First-principles data

ZnIn$_2$ [Cmmm] by r2SCAN -> density 7.316 g/cm³, mean distance to the nearest neighbour 2.964 Å, lattice constant a 4.933 Å, lattice constant b 12.89 Å, lattice constant c 4.212 Å, mean distance from the Zn site to its 12 nearest neighbours 3.161 Å
Ti$_3$TaSe$_6$Te$_2$ [P2/m] by r2SCAN+rVV10 -> density 6.228 g/cm³, mean distance to the nearest neighbour 2.594 Å, lattice constant a 6.203 Å, lattice constant b 3.575 Å, lattice constant c 12.67 Å, β of the conventional cell 90.02 °
BaMg$_2$CdGa [I4mm] by r2SCAN -> density 4.434 g/cm³, mean distance to the nearest neighbour 2.947 Å, lattice constant a 4.808 Å, lattice constant c 11.93 Å, mean distance from the Cd site to its 5 nearest neighbours 2.942 Å
Cs2Ge2O3 [R-3m] by r2SCAN -> density 4.585 g/cm³, mean distance to the nearest neighbour 2.249 Å, lattice constant a 5.900 Å, lattice constant c 16.55 Å, mean distance from the Ge site to its 3 nearest neighbours 1.910 Å
AgCuAl$_2$ [P6$_3$mc] by r2SCAN -> density 6.113 g/cm³, mean distance to the nearest neighbour 2.519 Å, lattice constant a 4.246 Å, lattice constant c 7.842 Å, mean distance from the Ag site to its 11 nearest neighbours 2.733 Å
LaScO3 [P-6m2] by r2SCAN -> density 4.123 g/cm³, mean distance to the nearest neighbour 2.225 Å, lattice constant a 5.980 Å, lattice constant c 3.016 Å, mean distance from the Sc site to its 6 nearest neighbours 2.179 Å; vs experimental value: LaScO3 (perovskite, Pnma): density 5.786 g/cm³ (from unit-cell volume)
Ba$_4$Y$_3$BiO$_{10}$ [P1] by PBEsol -> density 5.464 g/cm³, mean distance to the nearest neighbour 2.214 Å, lattice constant a 6.293 Å, lattice constant b 7.455 Å, lattice constant c 7.746 Å, mean distance from the Y site to its first shell of neighbours 2.150 Å
La$_2$PdIrIn$_4$ [Amm2] by r2SCAN -> density 9.114 g/cm³, mean distance to the nearest neighbour 2.844 Å, lattice constant a 7.833 Å, lattice constant b 4.558 Å, lattice constant c 10.57 Å, mean distance from Ir to its 9 nearest neighbours 2.938 Å
SrMnRhP$_2$ [I-4m2] by PBEsol -> density 5.988 g/cm³, mean distance to the nearest neighbour 2.457 Å, lattice constant a 3.920 Å, lattice constant c 11.10 Å, mean distance from the Rh site to its 4 nearest neighbours 2.267 Å
TaNb$_2$N$_5$ [Cmc2$_1$] by r2SCAN -> density 7.071 g/cm³, mean distance to the nearest neighbour 1.992 Å, lattice constant a 3.867 Å, lattice constant b 10.29 Å, lattice constant c 10.31 Å, mean distance from Ta to its 6 nearest neighbours 2.086 Å
Ba$_4$Pd$_4$Te$_3$Se [Imm2] by r2SCAN -> density 6.978 g/cm³, mean distance to the nearest neighbour 2.932 Å, lattice constant a 4.680 Å, lattice constant b 18.02 Å, lattice constant c 8.108 Å, mean distance from Te to its 3 nearest neighbours 2.715 Å
Zn6TiO8 [Fm-3m] by r2SCAN -> density 6.091 g/cm³, mean distance to the nearest neighbour 2.054 Å, lattice constant a 8.525 Å, mean distance from the Zn site to its 6 nearest neighbours 2.135 Å
YTaGe [P4/nmm] by r2SCAN -> density 8.998 g/cm³, mean distance to the nearest neighbour 2.841 Å, lattice constant a 4.030 Å, lattice constant c 7.784 Å, mean distance from the Ta site to its 8 nearest neighbours 2.816 Å
KMg$_4$As$_3$ [P4/mmm] by PBEsol -> density 2.987 g/cm³, mean distance to the nearest neighbour 2.775 Å, lattice constant a 4.424 Å, lattice constant c 10.26 Å, mean distance from the As site to its first shell of neighbours 2.697 Å
Cu$_2$AgZn [Pm] by PBEsol -> density 9.409 g/cm³, mean distance to the nearest neighbour 2.585 Å, lattice constant a 2.717 Å, lattice constant b 4.305 Å, lattice constant c 4.531 Å, β of the conventional cell 90.40 °
Rh2NiCu4 [I4/mmm] by r2SCAN -> density 9.169 g/cm³, mean distance to the nearest neighbour 2.481 Å, lattice constant a 5.798 Å, lattice constant c 5.589 Å, mean distance from the Cu site to its 6 nearest neighbours 2.481 Å
CuAl$_5$ [I4/mcm] by r2SCAN -> density 3.409 g/cm³, mean distance to the nearest neighbour 2.569 Å, lattice constant a 6.204 Å, lattice constant c 10.04 Å, mean distance from the Cu site to its 10 nearest neighbours 2.580 Å
Nb$_7$Cr [Cmmm] by r2SCAN -> density 8.476 g/cm³, mean distance to the nearest neighbour 2.772 Å, lattice constant a 6.515 Å, lattice constant b 13.01 Å, lattice constant c 3.247 Å, mean distance from the Nb site to its first shell of neighbours 2.994 Å
AlBNAs [Pmm2] by r2SCAN -> density 4.330 g/cm³, mean distance to the nearest neighbour 1.819 Å, lattice constant a 2.730 Å, lattice constant b 3.531 Å, lattice constant c 5.041 Å, mean distance from the As site to its 2 nearest neighbours 2.167 Å
MoIr$_2$Al [P4/mmm] by r2SCAN -> density 14.90 g/cm³, mean distance to the nearest neighbour 2.624 Å, lattice constant a 2.844 Å, lattice constant c 6.989 Å, mean distance from the Ir site to its 14 nearest neighbours 2.835 Å
AgCl$_3$ [R-3m] by HSE06 -> density 3.192 g/cm³, mean distance to the nearest neighbour 2.400 Å, lattice constant a 4.210 Å, lattice constant c 21.78 Å, mean distance from the Cl site to its first shell of neighbours 2.580 Å
TiCuSiP [P4/nmm] by r2SCAN -> density 5.193 g/cm³, mean distance to the nearest neighbour 2.461 Å, lattice constant a 3.469 Å, lattice constant c 9.059 Å, mean distance from the Ti site to its 12 nearest neighbours 2.770 Å
YAu [P6$_3$/mmc] by PBEsol -> density 9.442 g/cm³, mean distance to the nearest neighbour 2.930 Å, lattice constant a 4.093 Å, lattice constant c 6.931 Å, mean distance from the Au site to its 8 nearest neighbours 3.064 Å
GaAl$_5$N$_3$As$_3$ [P3m1] by r2SCAN -> density 4.080 g/cm³, mean distance to the nearest neighbour 2.060 Å, lattice constant a 3.534 Å, lattice constant c 17.74 Å, mean distance from the N site to its 4 nearest neighbours 2.046 Å
MnSn2 [P4/mmm] by r2SCAN (remark: not the ground state) -> density 6.749 g/cm³, mean distance to the nearest neighbour 2.860 Å, lattice constant a 4.733 Å, lattice constant c 3.212 Å, mean distance from the Sn site to its 6 nearest neighbours 2.977 Å
SnZr$_2$S$_2$Se$_4$ [C2] by r2SCAN+D3(BJ) -> density 4.974 g/cm³, mean distance to the nearest neighbour 2.620 Å, lattice constant a 6.498 Å, lattice constant b 11.33 Å, lattice constant c 6.176 Å, β of the conventional cell 90.03 °
Hf$_3$Al$_5$B [R32] by r2SCAN -> density 7.724 g/cm³, mean distance to the nearest neighbour 2.473 Å, lattice constant a 7.221 Å, lattice constant c 9.731 Å, mean distance from B to its 3 nearest neighbours 2.256 Å, mean distance from Al to its 3 nearest neighbours 2.444 Å
ordered Ga$_{0.5}$Al$_{0.5}$As [Pmn2$_1$] by r2SCAN -> density 4.484 g/cm³, mean distance to the nearest neighbour 2.453 Å, lattice constant a 4.000 Å, lattice constant b 6.927 Å, lattice constant c 6.590 Å, mean distance from the As site to its 4 nearest neighbours 2.457 Å
Rb$_2$SiGeH$_6$ [Pm] by HSE06 -> density 2.407 g/cm³, mean distance to the nearest neighbour 1.860 Å, lattice constant a 4.995 Å, lattice constant c 7.241 Å, β of the conventional cell 109.5 °, mean distance from Si to its 3 nearest neighbours 1.540 Å
Ti3C2Sn MAX phase [P63/mmc] by r2SCAN -> density 5.973 g/cm³, mean distance to the nearest neighbour 2.258 Å, lattice constant a 3.137 Å, lattice constant c 18.68 Å, mean distance from the Sn site to its 6 nearest neighbours 2.961 Å; vs experimental value: density 5.95 g/cm³ (theoretical density from lattice parameters), a = 3.137, c = 18.65 Å (polycrystal, X-ray diffraction)
BaCaAsBr [R-3m] by r2SCAN -> density 3.935 g/cm³, mean distance to the nearest neighbour 3.095 Å, lattice constant a 4.995 Å, mean distance from the As site to its 4 nearest neighbours 3.000 Å
Ta$_4$Pd [I4/mmm] by r2SCAN -> density 15.85 g/cm³, mean distance to the nearest neighbour 2.824 Å, lattice constant a 3.286 Å, lattice constant c 16.11 Å, mean distance from the Ta site to its 14 nearest neighbours 3.016 Å